First-principles data

MACE-MPA-0 (machine-learned potential) gives CoLaSr (Cmcm) a lowest optical phonon at the zone centre (negative if imaginary) of 26.81 cm⁻¹.
PBEsol predicts that B2 CoFe (Pm-3m) (biaxially strained by +2.4% in the (110) plane) has a lowest optical phonon at the zone centre (negative if imaginary) of 224.7 cm⁻¹.
HSE06 predicts that AsFe3Ni3Sb2 (P-6) (remark: not the ground state) has a net magnetic moment of 0.9 μB per atom.
HISS+SOC predicts that Ti6Mn3Al2Tl (Cmmm) has a volume of 15 Å³ per atom.
r²SCAN+SOC gives IrRh7 (Fm-3m) a density of states within about 0.2 eV of the Fermi level of 1.266 states/eV per atom.
PBEsol predicts that ScGaZnO4 (R3m) (+0.75% biaxial strain in the (0001) plane) has an energy relative to the unstrained cell of 1.134 meV/atom and a mean in-plane stress, positive in tension of 2.145 GPa.
PBEsol gives Br2Cl2Cs2F2Se (Fmmm) a hole mass (harmonic mean over directions) of 2.218 m_e and a highest zone-centre vibration of the computed cell of 447.1 cm⁻¹.
HSE06 predicts that CoMoPtTa (P-1) has a volume of 14 Å³ per atom.
r²SCAN+D4 predicts that Ag5BrI4 (I4/mmm) (biaxially strained by -2% in the (110) plane) has an energy relative to the unstrained cell of 5.171 meV/atom and a mean in-plane stress, positive in tension of -1.614 GPa.
r²SCAN predicts that tantalum (Ta) (Im-3m) (+2% [001] uniaxial strain, lateral dimensions fixed) has a resistivity times mean free path, ρλ (in the basal plane) of 4.363 10⁻¹⁶ Ω m², a resistivity times mean free path, ρλ (along c) of 4.581 10⁻¹⁶ Ω m², an energy relative to the unstrained cell of 5.407 meV/atom and a uniaxial stress, positive in tension of 4.937 GPa.
PBEsol gives AgBaPdSr (Amm2) (+2% (001) biaxial strain, out-of-plane dimension fixed) (remark: without LO-TO splitting) a highest zone-center phonon frequency of 122 cm⁻¹.
When SiO2 (amorphous, vitreous silica) is measured, the static permittivity is 3.8 (293 K). r²SCAN gives silica (SiO2) (C2221) a static dielectric constant of 4.
PBEsol gives Co3Mo (Pmmn) a density of 10.16 g/cm³, a mean distance to the nearest neighbour of 2.472 Å, a lattice constant a of 4.026 Å, a lattice constant b of 5.043 Å, a lattice constant c of 4.393 Å and a mean distance from the Co site to its 12 nearest neighbours of 2.505 Å.
SevenNet-0 (machine-learned potential) predicts that CNb3 (Immm) (remark: without LO-TO splitting) has a highest zone-center phonon frequency of 625 cm⁻¹.
MACE-MPA-0 (machine-learned potential) predicts that Ir2ScZr (P4/mmm) (remark: doubtful: it relaxed to a cell whose proportions differ from the given one's by over 8%) has an elastic constant C44 of 68.32 GPa, a Poisson's ratio (Hill average) of 0.397, a longitudinal speed of sound in a polycrystal of 4.092 km/s, a transverse speed of sound in a polycrystal of 1.689 km/s and an elastic Debye temperature of 219.0 K.
HSE06 predicts that Au2GaSr (R-3m) has a volume of 24 Å³ per atom.
Measurements on unstrained CdTe (F-43m) find a thermal conductivity of 7.5 W/(m K) (300 K). PET-MAD-S 1.6+D3(BJ) (machine-learned potential) gives cubic cadmium telluride (+3.38% shear deformation between [001] and [110]) (remark: doubtful) a mean lattice thermal conductivity at 300 K of 5.267 W/(m K) and a mean lattice thermal conductivity at 300 K with a single isotope of each element of 5.383 W/(m K).
PBEsol gives BaCN2 (R-3m) (+1% biaxial strain in the (0001) plane) a calculated band gap of 2.8 eV.
r²SCAN+SOC predicts that CsCl-type CoSi (Pm-3m) (+6.75% shear strain between [001] and [110]) has a density of states within about 0.2 eV of the Fermi level of 0.566 states/eV per atom, a largest spin moment on one atom of 0.920 μB and a largest orbital moment on one atom, in size of 0.017 μB.
r²SCANh gives Mg3Be3Se4Te2 (P3m1) a volume of 24 Å³ per atom.
SevenNet-l3i5 (machine-learned potential) gives LuMgZn (P-62m) (remark: without LO-TO splitting) a highest zone-center phonon frequency of 235 cm⁻¹.
r²SCAN gives AuHfMoZr (P4mm) a density of 12.32 g/cm³, a mean distance to the nearest neighbour of 2.877 Å, a lattice constant a of 3.398 Å, a lattice constant c of 6.568 Å and a mean distance from the Au site to its 8 nearest neighbours of 2.968 Å.
PBEsol gives Ca2N3Ta (C2/c) a bulk modulus of 128 GPa.
PBEsol gives BaMgSe4Zr (P4/nbm) (+2.4% (001) biaxial strain, out-of-plane dimension fixed) an energy relative to the unstrained cell of 5.988 meV/atom and a mean in-plane stress, positive in tension of 1.222 GPa.
PBEsol gives In5NP4 (R3m) (-1.5% uniaxial strain along [0001]) (remark: without LO-TO splitting) a highest zone-center phonon frequency of 499 cm⁻¹.
CHGNet 0.3.0 (machine-learned potential) predicts that Mg3S3Se2Zn2 (R3m) (pressurized to 3 GPa) has a volume of 22 Å³ per atom.
HSE06 gives SSe3Sn5Te (R3m) (uniaxial strain ∥ [0001]: -0.75%) (remark: doubtful: the k-points may have missed a band edge, or a crossing of bands) a calculated smallest direct gap of 0.337 eV.
r²SCAN predicts that Au2GeS3TeZn (Cm) has a lowest optical phonon at the zone centre (negative if imaginary) of -31.51 cm⁻¹.
optB88-vdW predicts that MoSe3TeV (P3m1) (lattice fixed to that of TaMoSe3Te) has a net magnetic moment of 0.1 μB per atom.
When TiSe (Pnma) is measured, the volume is 17.56 Å³/atom (diffraction). AM05 gives titanium monoselenide (TiSe) (Pnma) a volume of 17 Å³ per atom.
LDA gives As4B3In (R3m) (pressurized to 10 GPa) a volume of 15 Å³ per atom.
PBEsol predicts that GePb (Imm2) (remark: doubtful; metallic, and in good metals electrons carry most of the heat; the lattice part leaves out scattering by electrons, so may be too high) has a mean lattice thermal conductivity at 300 K with a single isotope of each element of 3.755 W/(m K).